Computed values

* GeCl2Br2 (space group C2/c), at 6 GPa: r2SCAN+D3(BJ) volume 23.5 Å³ per atom
* tetragonal Ca<sub>2</sub>RbCsP<sub>2</sub> (space group P4mm, tetragonal): PET-OMat-S (machine-learned potential) bulk modulus 22 GPa
* triclinic Mo<sub>2</sub>O<sub>2</sub>ICl<sub>7</sub> (space group P1, triclinic), +1.5% biaxial strain in the (100) plane, other dimensions held: rev-vdW-DF2 electron effective mass 1.38 electron masses
* monoclinic C<sub>16</sub>Co<sub>3</sub>CrNO<sub>14</sub> (space group P2<sub>1</sub>/m, monoclinic): HLE17 calculated band gap 1.44 eV
* tetragonal GaIn<sub>2</sub>BP<sub>4</sub> (space group I-42m, tetragonal): PET-OMAD-S (machine-learned potential) volume 19.9 Å³ per atom
* tetragonal V<sub>2</sub>NbZrGe<sub>2</sub> (space group P4mm, tetragonal): GGA-PBEsol formation energy -0.62 eV per atom
* monoclinic Bi<sub>2</sub>AuS<sub>3</sub>F (space group P2<sub>1</sub>/m, monoclinic), on the lattice of AgBi2S3F: LDA (VWN) calculated band gap 0.00 eV
* CaIrGaSn (space group Cmc21), at 1 GPa: r²SCAN change in volume -1.294 %
* CaYAg2Ga4 (space group Amm2), -3% uniaxial strain along [100]: OFR2 density of states within about 0.2 eV of the Fermi level 0.305 states/eV per atom
* S (space group P21/c), +2% biaxial strain in the (010) plane, other dimensions held: revM06 calculated band gap 5.02 eV; vs observed: unstrained S (Fddd): band gap = 2.5 eV
* tetragonal Ag<sub>4</sub>Au (space group I4/mmm, tetragonal): EAM (force field) (remark: without LO-TO splitting) highest zone-center phonon 163 cm⁻¹
* tetragonal IrBa<sub>2</sub>O<sub>4</sub> (space group I4/mmm, tetragonal), +0.8% biaxial strain in the (100) plane: r²SCAN density of states within about 0.2 eV of the Fermi level 0.503 states/eV per atom, energy relative to the unstrained cell 1.205 meV/atom, mean in-plane stress, positive in tension 1.530 GPa
* orthorhombic Al<sub>10</sub>NiCo<sub>3</sub>Ti<sub>2</sub> (space group Amm2, orthorhombic): r²SCAN volume 13.5 Å³ per atom
* tetragonal InAu<sub>3</sub>Ni (space group I4mm, tetragonal), -1% biaxial strain in the (100) plane: r²SCAN volume 16.9 Å³ per atom
* rhombohedral Ti (space group R-3m, rhombohedral): r2SCAN+rVV10 calculated band gap 0.00 eV; vs observed: Ti (P63/mmc): band gap = 0 eV (a metal, no gap)
* Pt4BSi (space group C2/m): RPA@r2SCAN formation energy -0.41 eV per atom
* orthorhombic AgAu<sub>4</sub>SbSn<sub>2</sub> (space group Pmm2, orthorhombic): PET-MAD-S 1.6 (machine-learned potential) (remark: doubtful: it relaxed to a cell whose proportions differ from the given one's by over 8%) formation energy 0.08 eV per atom
* tetragonal Al<sub>2</sub>CoFe (space group P4/mmm, tetragonal): EAM (force field) volume 13.2 Å³ per atom
* trigonal Al<sub>3</sub>Ga<sub>5</sub>Se<sub>5</sub>S<sub>3</sub> (space group P3m1, trigonal), +1.5% uniaxial strain along [1-100]: HSE06+D3 calculated smallest direct gap 2.252 eV, energy relative to the unstrained cell 1.430 meV/atom, uniaxial stress, positive in tension 1.378 GPa
* triclinic C<sub>20</sub>H<sub>20</sub>S<sub>2</sub> (space group P-1, triclinic), at 2 GPa: HSE06+D3(BJ) calculated band gap 3.29 eV
* tetragonal Bi<sub>2</sub>Lu<sub>2</sub>Cs<sub>2</sub>S (space group I4/mmm, tetragonal): GGA-PBEsol density of states within about 0.2 eV of the Fermi level 0.285 states/eV per atom
* tetragonal In<sub>3</sub>AuRh<sub>4</sub> (space group P4/mmm, tetragonal): PBEsol+DMFT largest lasting moment of a d shell in the paramagnet 0.065 μB, largest instantaneous moment of a d shell 1.157 μB, mass enhancement of the quasiparticles 1.183
* orthorhombic RuP<sub>4</sub> (space group C222<sub>1</sub>, orthorhombic), on the lattice of FeP4: r2SCAN+rVV10 electron effective mass 0.33 electron masses
* monoclinic C<sub>8</sub>H<sub>6</sub>N<sub>2</sub>S<sub>6</sub> (space group P2<sub>1</sub>/c, monoclinic), at 2 GPa: rVV10 (remark: doubtful: the gap is so narrow that the bands may be inverted) electron effective mass 0.40 electron masses
* tetragonal AlGaPd<sub>2</sub>Co<sub>2</sub>Ti<sub>2</sub> (space group P-4m2, tetragonal): PET-OMat-S (machine-learned potential) shear modulus (Hill average) 32.39 GPa, Young's modulus (Hill average) 90.64 GPa, elastic constant C11 226.6 GPa, elastic constant C12 73.98 GPa, elastic constant C13 146.5 GPa, elastic constant C33 159.5 GPa
* orthorhombic CH<sub>3</sub>Cl (space group Cmc2<sub>1</sub>, orthorhombic), at 4.5 GPa: HSE06+D3 longest distance from C to its first shell of neighbours 1.084 Å, change in volume -23.77 %
* tetragonal Al<sub>4</sub>Fe<sub>5</sub>Mn (space group P4/mmm, tetragonal): GGA-PBEsol (remark: doubtful) formation energy -0.29 eV per atom
* monoclinic SnWTa<sub>2</sub>S<sub>8</sub> (space group Cm, monoclinic): r2SCAN+D3(BJ) density of states within about 0.4 eV of the Fermi level 0.336 states/eV per atom
* tetragonal Pb<sub>4</sub>GeSTe<sub>4</sub> (space group I4mm, tetragonal): r²SCAN electron effective mass 0.42 electron masses
* beta-Be<sub>3</sub>N<sub>2</sub>, +3% biaxial strain in the (0001) plane: HSE06 calculated smallest direct gap 5.923 eV, hole mass (harmonic mean over directions) 0.744 m_e, energy relative to the unstrained cell 20.96 meV/atom, mean in-plane stress, positive in tension 15.87 GPa; vs observed: Be3N2 (Ia-3): band gap = 3.8 eV (film, ellipsometry)
* trigonal TiCe<sub>2</sub>O<sub>6</sub> (space group P-3m1, trigonal): optB86b-vdW calculated band gap 1.05 eV
* monoclinic SiH<sub>2</sub>Br<sub>2</sub> (space group C2/c, monoclinic): HSE06+D3 volume 24.9 Å³ per atom